Calculated properties

Rh (Fm-3m) by DFT-PBEsol => volume 13.5 Å³/atom; vs expt.: volume 13.75 Å³/atom (diffraction)
TiAlO3 (P63/mmc) by SCAN (remark: doubtful: the average over energy may be far from the value at the Fermi level itself, and can even change the other way) => density of states within about 0.2 eV of the Fermi energy 0.383 states/eV per atom
GaNi₄Si₃V₄ (P4̄3m), on the lattice of V4Ni4SnSi3 by DFT-PBE => mean nearest-neighbour distance 2.393 Å, ⟨d⟩ from the Ga site to its 10 NNs 2.676 Å
InScO3 (P3m1) by PBE+D3(BJ) => volume 13.0 Å³/atom
ordered Sn₀.₅Si₀.₅O₂ (Cmmm), -1% biaxial strain in the (001) plane by DFT-PBEsol => lattice parameter a 6.216 Å, b lattice parameter 6.371 Å, c-axis lattice parameter 2.977 Å, density ρ 5.938 g/cc, mean nearest-neighbour distance 1.835 Å, minimum distance from Si to its nearest neighbors 1.752 Å
ordered In₀.₆Ga₀.₄P (I4̄m2), +1.2% uniaxial strain along [100] by HSE03 => computed electronic band gap 1.31 eV
AlCr₂O₆V (R3), +2% biaxial strain in the (0001) plane by r²SCAN+rVV10 (remark: not the ground state) => net magnetic moment μ 0.80 μ_B/atom
GeN₈Si₃Zn₄ (P4̄) by DFT (LDA) => volume 10.3 Å³/atom
O₄SnZn₂ (Pbam), -0.5% biaxial strain in the (001) plane by DFT-PBE => volume 12.0 Å³/atom
ordered Ga₀.₅Sc₀.₅N (R3̄m) by DFT-PBE => volume 10.7 Å³/atom
CuNiV (Imm2), +1.5% uniaxial strain along [001] by PET-OMat-S (machine-learned potential) => strain energy 1.898 meV atom⁻¹, uniaxial tensile stress (negative in compression) 3.217 GPa
MgO₃Pb₂ (P4mm) by HSE06@PBE => computed electronic band gap 2.66 eV
Ge₂O₆Sn (C222) by DFT-PBEsol => lowest Γ-point phonon frequency excluding acoustic modes (imaginary reported as negative) -114.6 cm-1
BaCaO₆Sn₂ (P4/mmm) by DFT-PBEsol => formation enthalpy -2.24 eV atom⁻¹
AgAlNi₂ (F4̄3m), at 6 GPa by DFT-PBEsol => lattice parameter a 5.815 Å, density ρ 8.520 g/cc, mean nearest-neighbour distance 2.518 Å, minimum distance from Ni to its nearest neighbors 2.518 Å, longest Ni–neighbour distance in the first coordination sphere 2.518 Å, relative volume variation -3.227 %
F₄KNaNi (Fmm2) by DFT-PBE => formation enthalpy -2.31 eV atom⁻¹
antiperovskite OSnSr₃, -1% uniaxial strain along [110] by PET-MAD-S 1.6 (machine-learned potential) (remark: without LO-TO splitting) => top zone-centre optical mode 263 cm-1
PSTe₂Y₂ (P3̄m1) by DFT-PBE => lattice parameter a 3.922 Å, c-axis lattice parameter 11.09 Å, density ρ 5.574 g/cc, mean nearest-neighbour distance 2.807 Å
wurtzite AsGa (P6₃mc) by GFN1-xTB (tight binding) => lowest Γ-point phonon frequency excluding acoustic modes (imaginary reported as negative) 46.75 cm-1
ScAlO3 (Cc) by MACE-MPA-0 (machine-learned potential) (remark: without LO-TO splitting) => top zone-centre optical mode 756 cm-1
fresnoite-type O₈Rb₂V₃ by PBE+U => lattice parameter a 9.055 Å, c-axis lattice parameter 5.803 Å
BaSb₂ (P2₁/m), +1.2% uniaxial strain along [001] by PET-MAD-S 1.6 (machine-learned potential) (remark: doubtful: it relaxed to a cell whose proportions differ from the given one's by over 8%) => strain energy 0.435 meV atom⁻¹, uniaxial tensile stress (negative in compression) 0.318 GPa
As₆Ga₅In (Pmm2) by DFT (LDA) (remark: doubtful: the gap is so narrow that the bands may be crossed or inverted) => computed electronic band gap 0.05 eV
CLaLuO (R3m), +3% uniaxial strain along [0001], other dimensions held by DFT-PBEsol (remark: doubtful: the gap is so narrow that the bands may be inverted) => orientationally averaged effective hole mass (harmonic average) 0.693 m₀